Calculated properties

crystal  symmetry  system  theory  result  experiment
ScW2N4  Pnnm  neutral N vacancy, N-rich  DFT (r2SCAN)  formation enthalpy 1.53 eV  -
NaRh2O4  Pmmn  -  DFT (r2SCAN)  cell volume per atom 12.7 A^3/atom  NaRh2O4 (Pnma): volume 10.51 Å³/atom (diffraction)
NiTaAs  Pnma  -  DFT (r2SCAN)  total magnetic moment per atom 0.00 Bohr magnetons per atom  -
V₄FeMn₁₅N₂₀  P4/m  -  DFT (r2SCAN)  total magnetic moment per atom 0.20 Bohr magnetons per atom  -
Zr₂₁S₈  I4/m  (411)-oriented surface  DFT (r2SCAN)  surface formation energy 1.66 J/m2  -
warwickite-type MgInO₄B  -  (210)-oriented surface  r2SCAN+rVV10  surface formation energy 0.96 J/m2  -
Cr₂Rb₆Se₇  C2  -  hybrid DFT (HSE06)  computed minimum direct band gap 1.28 eV; computed E_g (with SOC) 1.22 eV  -
Ga₆Co₅Mn  Immm  (112)-oriented surface  DFT (r2SCAN)  workfunction 4.39 eV  -
ordered InSe₀.₇₅S₀.₂₅  P6₃mc  -  HISS  computed HISS band gap 1.61 eV; computed E_g^dir − E_g (HISS) 0.00 eV  -
SiTeS  P2₁/c  -  r2SCAN+D4  theoretical density 3.64 g/cm^3; energy relative to the most stable decomposition products 16 meV atom⁻¹  -
BeMg₃B₁₆  Pm  -  r2SCAN+rVV10  theoretical density 2.38 g/cm^3; energy relative to the most stable decomposition products 79 meV atom⁻¹; cohesive energy of the solid 5.59 eV/atom  -
Ta3Au2B4  Immm  -  DFT (r2SCAN)  total magnetic moment per atom 0.00 Bohr magnetons per atom  -
HfLi₂Te₃  C2/m  Cuᵢ  r2SCAN+rVV10  lattice volume expansion due to a single copper interstitial -2.6 Å3; change in the cell's net magnetic moment due to a single copper interstitial 0.00 μ_B  -
Al₂MgTe₄  I4̄  (101)-oriented surface  r2SCAN+rVV10  surface formation energy 0.58 J/m2  -
Tl₂Nb₄C₃  P3̄m1  -  r2SCAN+rVV10  heat of formation -0.46 eV/atom  -
B₄AsP₃  I4̄2m  (102)-oriented surface  DFT (r2SCAN)  surface formation energy 1.95 J/m2  -